## α-elemental bismuth
GGA-PBE results
unit cell dimension a: 4.585 Å
lattice constant c: 12.14 Å
volumetric mass density: 9.421 g/cm^3
average nearest-neighbor distance: 3.108 Å
experiment: a = 4.56, c = 11.87 Å (single crystal), density 9.8 g/cm³ (native bismuth)

## In₃AlGa₂P₃As₃ (P31m, trigonal), (0001) plane strained biaxially by +1%
GGA-PBE results
unit cell dimension a: 7.198 Å
lattice constant c: 13.59 Å
volumetric mass density: 4.511 g/cm^3
average nearest-neighbor distance: 2.514 Å
shortest P–neighbor distance in the first coordination shell: 2.490 Å
longest P–neighbour distance in the first coordination sphere: 2.588 Å

## CdZnS2 (Ima2), -3% biaxial strain in the (100) plane
r²SCAN results
harmonic average of the effective mass of holes over crystal directions: 0.436 m_e
ΔE vs. the undeformed cell: 14.47 meV atom⁻¹
average in-plane stress (tensile positive): -3.271 GPa

## WCoSi₂ (P4/mmm, tetragonal)
r²SCAN results
remark: doubtful: it includes the strain energy of another functional's geometry
E_f: 0.01 eV/atom

## ordered GeS₀.₅Se₀.₅, nanosheet
HSE06 results
ionization potential: 5.00 eV

## CdSc₂S₄ (I4̄, tetragonal)
r²SCAN results
conduction-band effective mass: 1.25 m_e

## LaOBiS2 (P4/nmm)
PBE+D3(BJ) results
remark: doubtful
direction-averaged optical dielectric constant: 13.33
mean long-wavelength refractive index: 3.651

## GeBiSbTe4 (R3m)
rev-vdW-DF2 results
remark: doubtful: it includes the strain energy of another functional's geometry
E_f: -0.05 eV/atom

## ordered In₀.₅Al₀.₅P (P4̄m2, tetragonal)
WC results
computed direct band gap: 1.639 eV
experiment: In0.5Al0.5P (zincblende random alloy, F-43m): smallest direct gap 2.6 eV (film, low-temperature optical absorption)

## ordered SnS₁.₅Se₀.₅ (P3m1, trigonal), (112̄0) plane strained biaxially by +1.5%
GLLB-SC results
computed direct band gap: 1.787 eV

## zincblende gallium mononitride
GFN1-xTB (tight binding) results
energy relative to wurtzite: -10.86 meV atom⁻¹

## WVSi₄ (P4/mmm, tetragonal)
GGA-PBEsol results
cell volume per atom: 13.0 Å³/atom

## TaNbSb2 (Imm2)
GGA-PBEsol results
E_f: -0.13 eV/atom

## Ni₃Au₂Cd₃ (Pmmm, orthorhombic), (001) plane strained biaxially by -0.8%
GGA-PBE results
remark: without LO-TO splitting
highest optical phonon frequency at Γ: 192 1/cm

## MoRu₂Co (P4/mmm, tetragonal), lattice fixed to that of NbRu₂Co
GGA-PBE results
polycrystalline transverse sound velocity: 3.634 km/s
elastic-constant Debye temperature TD: 500.3 K

## ordered Ta₅Ge₁.₅Si₁.₅ (Fmm2, orthorhombic), under uniaxial strain of +2% in the [100] direction
PET-OMat-S (machine-learned potential) results
ΔE vs. the undeformed cell: 6.196 meV atom⁻¹
applied uniaxial stress (σ > 0 for tension): 5.944 GPa

## InAsO₄ (indium orthoarsenate) (P3₁21, trigonal)
MS2 results
conduction-band effective mass: 0.37 m_e

## Pb₃HfNb₂O₉ (Cmmm, orthorhombic), +2.4% (001) biaxial strain, out-of-plane dimension fixed
r²SCAN results
remark: doubtful
ΔE vs. the undeformed cell: 19.70 meV atom⁻¹

## NbW₂MoSe₈ (Pmm2, orthorhombic), under uniaxial strain of +1% in the [001] direction
GFN1-xTB (tight binding) results
ΔE vs. the undeformed cell: 0.799 meV atom⁻¹
applied uniaxial stress (σ > 0 for tension): 1.347 GPa

## NaLiTiCoO4 (Cm), +1.5% shear strain between [001] and [010]
PW91 results
magnetic moment: 0.38 μ_B/atom

## NaAu₂Ni₂P₄ (P3̄m1, trigonal)
PET-OMat-S (machine-learned potential) results
lowest Γ-point phonon frequency excluding acoustic modes (imaginary reported as negative): -35.98 1/cm

## SrPbTi₂O₆ (P4/mmm, tetragonal), at p = 6 GPa
GGA-PBE results
computed VBM–CBM gap: 1.96 eV
experiment: Pb0.5Sr0.5TiO3 (alloy): optical gap 3.55 eV (film)

## Co₃Rh (P6̄m2, hexagonal)
WC results
magnetic moment: 1.38 μ_B/atom

## GeTiCSn (P3m1)
MACE-MPA-0 (machine-learned potential) results
remark: doubtful: it relaxed to a cell whose proportions differ from the given one's by over 8%
lowest Γ-point phonon frequency excluding acoustic modes (imaginary reported as negative): 50.76 1/cm